| Formula | Space group | Case | Method | Calculated band-gap energy [eV] | measured |
|---|---|---|---|---|---|
| monoclinic Cs2Ti4O9 | No. 12 | - | HSE06 | 4.85 | - |
| monoclinic Sr2Pb3O8 | No. 12 | - | HSE06 | 2.45 | - |
| monoclinic Zn3Ta2O8 | No. 15 | start: r²SCAN | GW (G0W0@r2SCAN) | 5.82 | band gap 4.5 eV (powder, UV-Vis diffuse reflectance) |
| omeiite (OsAs2) | Pnnm | - | HSE06 | 1.29 | optical gap 0.9 eV (at 300 K, by optical reflection, on a polycrystal) |